First-principles data

## GaAs (gallium arsenide) [C2/m, #12]
HSE results
cell volume per atom: 23.3 Å3/atom
experiment: GaAs (F-43m): volume 22.59 Å³/atom (diffraction)

## FeCr2S4 (iron chromium sulfide) [C2/m, #12]
GGA-PBEsol results
cell volume per atom: 12.9 Å3/atom
experiment: FeCr2S4 (Fd-3m): volume 17.85 Å³/atom (diffraction)